Simulation summary

* HfNiP (P-6m2): DFT (PBEsol) ρ(300 K) 41.6 μΩ-cm
* AlAsSZn (R3m), (101̄0)-plane biaxial strain: +3%: DFT (PBEsol) (remark: doubtful) mean electronic dielectric constant ε∞ 7.923, n∞ (orientational average) 2.815
* Se₂SnZn (R3m): DFT-LDA hole eff. mass (directional harmonic avg.) 0.319 m₀
* PdPtTiZn (I4̄m2): PET-OMat-S (machine-learned potential) elastic stiffness c44 88.23 GPa, Poisson's ratio (Voigt–Reuss–Hill average) 0.329, polycrystalline longitudinal elastic wave velocity vl 4.821 km s⁻¹, transverse acoustic velocity vT in polycrystalline form 2.436 km s⁻¹, Debye temperature from elastic constants 330.1 K
* delta-GaSe (P63mc), +2% uniaxial strain along [1-100]: DFT-LDA theoretical electronic band gap 0.61 eV [lab value: GaSe (P63mc): band gap 2.3 eV (film, 3 layers, 77 K, scanning tunnelling spectroscopy)]
* Hg3ZnS2Se2 (Cmm2): WC (remark: doubtful: it includes the strain energy of another functional's geometry) E_form -0.30 eV atom⁻¹
* TaMoPd2 (Cmmm): HSE06 hybrid DFT density of states within about 0.2 eV of the Fermi energy 0.436 states/eV per atom, mean Fermi velocity ⟨vF⟩ 5.208 10⁵ m/s
* AsGaInP (P3m1): r2SCAN meta-GGA V/N 24.3 Å³ per atom
* Au₂O₅Sc₂Se₂Sr₃ (I4/mmm): r2SCAN+D3(BJ) E_form -2.58 eV atom⁻¹
* AlGa₃S₆ (P1): r2SCAN meta-GGA (remark: without LO-TO splitting) highest phonon wavenumber at q = 0 (without LO–TO splitting) 496 1/cm
* Pd₂V (Immm): HSE06 hybrid DFT (remark: without LO-TO splitting) highest phonon wavenumber at q = 0 (without LO–TO splitting) 232 1/cm
* Cd₃Se₇Zn₄ (R3): PET-OMat-S (machine-learned potential) Voigt–Reuss–Hill shear modulus 21.34 GPa, Hill Young's modulus EH 56.04 GPa, elastic stiffness c11 83.54 GPa, elastic stiffness c12 35.50 GPa, elastic stiffness c13 30.52 GPa, elastic stiffness c33 89.76 GPa